First-principles data

PBE+U predicts that CsVO3 (Pbcm) (remark: it relaxed far from the starting structure) has a computed band gap of 3.07 eV. As measured, it has a band gap of 3.1 eV (powder, 295 K, diffuse reflectance).